* tetragonal NbO₆Sr₂Ti (space group No. 87): AM05 (remark: doubtful: it includes the strain energy of another functional's geometry) formation energy -3.12 eV per atom
* orthorhombic BrI₂La (space group No. 63), (010) plane strained biaxially by +3%: B3PW91 calculated band gap 3.90 eV
* orthorhombic Ca₂SSe₂Sr (space group No. 71), (001) plane strained biaxially by -2.4%: HSE06 hybrid DFT calculated smallest direct gap 3.484 eV, energy relative to the unstrained cell 10.65 meV/atom, mean in-plane stress, positive in tension -2.762 GPa
* monoclinic BiI₃Zn₃ (space group No. 6): PET-OMAD-S (machine-learned potential) bulk modulus 17 GPa
* trigonal FeNb₂ (space group No. 164), at a pressure of 2.5 GPa: PBEsol+DMFT largest lasting moment of a d shell in the paramagnet 0.471 μB, largest instantaneous moment of a d shell 1.839 μB, mass enhancement of the quasiparticles 1.424
* hexagonal AlSb (space group No. 194): HSE06 hybrid DFT (remark: doubtful: it includes the strain energy of another functional's geometry) energy relative to the zinc blende structure 266.3 meV/atom
* HfW2AlN4 (space group P3m1): mBEEF volume 11.9 Å³ per atom
* tetragonal ordered Ga₀.₄Al₀.₆P (space group No. 119): GFN1-xTB (tight binding) (remark: without LO-TO splitting) highest zone-center phonon frequency 415 cm⁻¹
* Ag2GeSiTe4 (space group Fmm2): r2SCAN meta-GGA volume 30.7 Å³ per atom
* orthorhombic AlAsBSb (space group No. 25), (001) plane strained biaxially by -0.5%: PET-MAD-S 1.6 (machine-learned potential) volume 20.5 Å³ per atom
* trigonal Al₂C₂Ca (space group No. 164): DFT (PBEsol) volume 12.8 Å³ per atom
* Ga2AlP2Sb (space group Imm2): MACE-MPA-0 (machine-learned potential) bulk modulus 71 GPa
* BaMgPd2Zn (space group I-4m2): PET-MAD-S 1.6 (machine-learned potential) bulk modulus 59 GPa
* FePt2Pd (space group P4/mmm): r2SCAN+SOC (remark: not the ground state) density of states within about 0.2 eV of the Fermi level 0.712 states/eV per atom, largest spin moment on one atom 3.297 μB, largest orbital moment on one atom, in size 0.050 μB
* KS8 (space group I-4m2): HSE06 hybrid DFT calculated band gap 0.00 eV
* cinnabar-type HgSe (space group No. 154): PET-OMAD-S (machine-learned potential) volume 25.3 Å³ per atom [experiment: HgSe (F-43m): volume = 28.07 Å³/atom (diffraction)]